First-principles data

Formula	Space group	System	expt.	Functional	Remark	Result
MgSc3In3HfO12	C2	-	-	DFT (PBE)	-	mean atomic volume 14.8 Å³ per atom
Cd₈Se₄Te₃S	R3m	-	-	Stillinger-Weber (force field)	-	bulk elastic modulus 49 GPa
MgMnMo₂N₄ (112̄0)	P3̄m1	7.1 Å slab	-	DFT (PBEsol)	-	magnetic moment 0.30 μB per atom
Fe₄S₂TeSe	-	2D sheet	-	r2SCAN meta-GGA	doubtful: it includes the strain energy of another functional's geometry	ΔE_mix vs. isostructural 2D Fe₂SSe and 2D Fe₂STe -1.802 meV per atom
orthorhombic MgSiN2	Pna21	(010) surface, 16.2 Å film	bulk MgSiN2 (wurtzite-type superstructure, orthorhombic, Pna21): band gap 5.6 eV (powder, X-ray absorption and emission spectroscopy)	HSE06@PBE	-	calculated bandgap energy 4.29 eV
TiVGe₂	Pmm2	-	-	PET-OMat-S (machine-learned potential)	-	mean atomic volume 15.4 Å³ per atom
θ-TaN	-	-	-	DFT-LDA	-	near-Fermi-level density of states (DOS, window half-width ≈ 0.4 eV) 0.061 states/eV per atom
CdSiMoO₆	P312	neutral Mo self-interstitial, 27-atom supercell	-	DFT (PBE)	doubtful: the moment doesn't fit the electron count, so bands are partly filled on this k-mesh	total spin magnetic moment of the cell 2.311 μB; maximum local spin moment 1.717 μB
CuAu-type InGaP₂	-	-	-	WC	-	direction-averaged hole mass m_h (harmonic mean) 0.155 m_e
In₂GaSb₃ (010)	Imm2	20.7 Å slab	-	HSE06 hybrid DFT	-	ionization energy 4.80 eV
Cd₃HgCl₅Br₃	Cm	2D sheet, 2-layer-thick film	-	PBE+D3(BJ)	doubtful	ionization energy 7.39 eV
Cd₂MgZnTe₄	I4̄	Cu-on-Cd substitution (site 2 of 2), on 1 of 8 sublattice sites	-	MACE-MPA-0+D3(BJ) (machine-learned potential)	-	energy of substitution 0.94 eV
Fe₃Co₂ (0001)	R3̄m	12.3 Å slab	-	r2SCAN meta-GGA	-	work function φ 4.37 eV
In₂GaAlP₄ (010)	Cm	4.0 Å slab	-	PET-MAD-S 1.6 (machine-learned potential)	-	surface energy σ 0.66 J/m2
Ti₂NbVO₈	Immm	-	-	DFT (PBEsol)	-	near-Fermi-level density of states (DOS, window half-width ≈ 0.4 eV) 0.357 states/eV per atom; spin polarization near the Fermi level 76.83 %; maximum local spin moment 1.494 μB
TaNbTe8	P422	-	-	DFT-LDA	-	mean atomic volume 28.1 Å³ per atom
rutile TiO2	P42/mnm	(100) surface, 6.9 Å film	TiO2 (rutile, P42/mnm): electron affinity 4 eV	HSE06 hybrid DFT	-	electron affinity 5.19 eV
ScCdInO₄ (112̄0)	R3m	3.4 Å slab	-	PBE0	-	electron affinity 3.04 eV
BiSbSeTe2	R3m	-	-	r²SCAN+D3(BJ)	-	enthalpy of formation -0.27 eV atom⁻¹
HgMnO₃	Pm3̄m	Ag-on-Hg substitution, 25% Ag-doped	-	DFT (PBEsol)	doubtful	near-Fermi-level density of states (DOS, window half-width ≈ 0.4 eV) 0.494 states/eV per atom; spin polarization near the Fermi level 64.69 %
BiSbTe₃	Cm	2D sheet, layer number N = 1	-	DFT-LDA	-	ionization energy 5.36 eV
TaWS₄	Cm	2D sheet, 2-layer-thick film	-	PBE+D3(BJ)	-	nearest-neighbor distance averaged over all atoms 2.425 Å; distance between the outermost atomic planes 9.100 Å; mean interlayer distance 5.940 Å
PtIn₂	-	(111) thin film, ca. 15 Å thick, outermost indium exchanged for gallium	-	DFT (PBE)	-	work function φ 4.33 eV
hcp Al	P63/mmc	(0001) surface, 7.0 Å film	Al (Fm-3m): mean surface energy 1.08 J/m² (polycrystal)	MS2	doubtful: it includes the strain energy of another functional's geometry	surface energy σ 0.87 J/m2